Computed values

At the PET-OMat-S+D3(BJ) (machine-learned potential) level, Cd₂Sn₂P₃As (C2) shows a volume per atom of 26.0 Å^3/atom.

According to mBEEF, a substitutional Hg atom (Hg_Al) in hcp aluminium (site fraction 1/48) has a density of states within about 0.4 eV of the Fermi energy of 0.419 states/eV per atom.

According to DFT (r2SCAN), Cr₄GeC₂As (112̄0) (P6̄m2) (7.3 Å thick layer) (remark: doubtful: it includes the strain energy of another functional's geometry) has a surface energy per unit area of 1.75 J/m².

According to DFT (r2SCAN), a neutral Fe-on-Ti antisite defect (Fe_Ti) (site 1 of 2) in Ti₃FeS₆ (P3̄1c) (40-atom supercell) has a density of states within about 0.4 eV of the Fermi energy of 0.464 states/eV per atom, a degree of spin polarisation around EF of -47.23 %, a total spin magnetic moment of the cell of 19.64 Bohr magnetons and a largest on-site spin moment of 3.518 Bohr magnetons.

At the rev-vdW-DF2 level, Sr substituting for Ba in BaPdGa (P63/mmc) (12.5% Sr) shows a density of states within about 0.4 eV of the Fermi energy of 0.763 states/eV per atom.

Experiment gives Ti (P63/mmc) a volume of 17.64 Å³/atom (diffraction). At the DFT-PBEsol level, hexagonal close-packed titanium shows a volume per atom of 16.7 Å^3/atom.

At the DFT (r2SCAN) level, a neutral vacant Mg site (Va_Mg) (site 1 of 3) in Mg₃Cd₂Zn₂O₇ (Cm) (42-atom supercell, referenced to the pure elements) shows an E_form of 8.96 eV.

At the PET-MAD-S 1.6 (machine-learned potential) level, the (101) facet of Ag₂CdI₄ (silver tetraiodocadmate) (I4̄2m) (22.7 Å thick layer) shows a surface energy per unit area of 0.11 J/m².

According to r²SCAN+D3(BJ), neutral O in an interstitial position (Oᵢ) in GaAl₇Sb₈ (Cm) (32-atom supercell, referenced to the pure elements) has an E_form of -1.50 eV.

According to DFT-PBEsol, the (110) surface of Ca3Al2Ge4 (C2/m) (3.8 Å film) has an ionization energy of 3.46 eV.

According to DD-PBE0, Si-site Pb (Pb_Si) in Ag₂ZnSiO₄ (Pc) (site fraction 1/4) has a calculated energy separation between the highest filled and lowest empty states of 1.857 eV.

According to PET-OMAD-S (machine-learned potential), Zr4AlAs (P4/mcc) has an elastic modulus C44 of 79.37 GPa, a Poisson's ratio (Hill) of 0.242, a vL (polycrystal) of 5.323 km s⁻¹, an isotropic aggregate VS of 3.104 km s⁻¹ and a Debye temperature ΘD from the average sound velocity of 379.1 K.